Q: What does DFT-r2SCAN give for Ruddlesden–Popper Sr₃V₂O₇ (I4/mmm)?
A: The calculated energy band gap is 0.00 eV.

Task: estimate the r²SCAN+D3(BJ) result for CO2 (P42/mnm).
Answer: calculated energy band gap 7.29 eV

Q: What does DFT-HSE06 give for monoclinic ZrPtNi₃Pd (Cc)?
A: The calculated energy band gap is 0.00 eV.

Task: estimate the r²SCANh result for triclinic C₁₀H₁₂N₂O₈S₂ (P1̄).
Answer: calculated energy band gap 4.86 eV

Task: estimate the TM result for cubic MgAuSb (F4̄3m) (+1% (001) biaxial strain).
Answer: calculated energy band gap 0.00 eV

Task: estimate the GW (G0W0@r²SCAN) result for antipolar orthorhombic ZrO₂ (+3% [010]/[001] shear strain).
Answer: calculated energy band gap 5.30 eV
In experiments on ZrO2 (phase not stated), the band gap is 5.8 eV (gate oxide).

Q: What does DFT-HSE06 give for orthorhombic FeRh₆Pd (Pmm2) (remark: not the ground state)?
A: The calculated energy band gap is 0.00 eV.

Task: estimate the HISS result for cubic TaCo₂ (Fd3̄m) (at a pressure of 6 GPa).
Answer: calculated energy band gap 0.00 eV

Task: estimate the vdW-DF3-opt2 result for trigonal Pd₃SeS₃Te₂ (P3m1) (in the unit cell of Pt₃SeS₃Te₂).
Answer: calculated energy band gap 0.00 eV

Task: estimate the DFT-PBEsol result for cubic Cs₂AgBiBr₆ (Fm3̄m) (at a pressure of 3 GPa).
Answer: calculated energy band gap 0.94 eV
Experiment gives Cs2AgBiBr6 (elpasolite (double perovskite), Fm-3m) at ambient pressure a band gap of 2.19 eV (powder, indirect).

Task: estimate the DFT-PBEsol result for Mg3Nb2O8 (C2/m) (-2% uniaxial strain along [100]).
Answer: calculated energy band gap 4.38 eV

Task: estimate the HSE06+D3 result for orthorhombic CS₂ (Cmce).
Answer: calculated energy band gap 4.25 eV

Task: estimate the DFT-HSE06 result for monoclinic C₄H₁₄Cl₂CoN₂O₆ (P2₁/c).
Answer: calculated energy band gap 4.93 eV

Task: estimate the WC result for monoclinic WMo₂TaO₈ (P2/m).
Answer: calculated energy band gap 0.00 eV

Task: estimate the rVV10 result for Ti2WCu6 (P6/mmm) (at 4.5 GPa).
Answer: calculated energy band gap 0.00 eV

Q: What does DFT-HSE06 give for triclinic Ni₄Al₅ (P1̄)?
A: The calculated energy band gap is 0.00 eV.

Task: estimate the HISS result for orthorhombic GaAl₃P₂As₂ (Amm2) (-1.6% (010) biaxial strain).
Answer: calculated energy band gap 2.10 eV

Task: estimate the GW (G0W0@r²SCAN) result for tetragonal Pb₅S₂SeTe₂ (I4mm).
Answer: calculated energy band gap 0.98 eV

Q: What does PBEsol+DMFT give for tetragonal Ba₂NbO₄ (I4/mmm)?
A: The calculated energy band gap is 0.00 eV.

Task: estimate the PBEsol+DMFT result for cubic NbO (Pm3̄m) ([111] axis strained by +1.5%, remaining dimensions unchanged).
Answer: calculated energy band gap 0.00 eV
In experiments on unstrained NbO (Pm-3m), the band gap is 0 eV (a metal, no gap).

Q: What does DFT-HSE06 give for Ba2Bi2O5 (P21/c) (at 1.5 GPa)?
A: The calculated energy band gap is 2.83 eV.

Task: estimate the HSE06+D3 result for monoclinic SnGeSSe₃ (P2₁/m).
Answer: calculated energy band gap 0.97 eV

Task: estimate the DFT (LDA) result for rhombohedral Sc₂InS (R3̄m) (ε_[11̄00] = -3%, uniaxial).
Answer: calculated energy band gap 0.00 eV

Task: estimate the DD-r²SCANH result for tetragonal β-Bi₂O₃.
Answer: calculated energy band gap 2.98 eV
In experiments on Bi2O3 (P-421c), the band gap is 2.58 eV (β, tetragonal).

Task: estimate the BEEF-vdW result for orthorhombic Ge₅Si₄C (Imm2) (at a pressure of 10 GPa).
Answer: calculated energy band gap 0.00 eV

Task: estimate the DFT-r2SCAN result for gamma-nitrogen (N).
Answer: calculated energy band gap 7.21 eV
In the lab, N2 (Pa-3) shows an optical gap of 8.5 eV (film, 6 K, VUV absorption).

Q: What does DFT-HSE06 give for γ-PbGe₄O₉?
A: The calculated energy band gap is 5.33 eV.

Task: estimate the DFT-r2SCAN result for AuBiTe (C2/c) (+1.6% biaxial strain in the (001) plane).
Answer: calculated energy band gap 0.24 eV

Q: What does DFT-HSE06 give for trigonal MnN₂S₂ (P3̄m1)?
A: The calculated energy band gap is 0.68 eV.

Task: estimate the WC result for orthorhombic BaPb₄Se₅ (Immm).
Answer: calculated energy band gap 1.00 eV

Task: estimate the GW (G0W0@HSE06) result for monoclinic Cl (P2₁/c).
Answer: calculated energy band gap 5.41 eV

Q: What does rVV10 give for monoclinic C₃H₅N₃O₄ (Cc) (at a pressure of 6 GPa)?
A: The calculated energy band gap is 3.08 eV.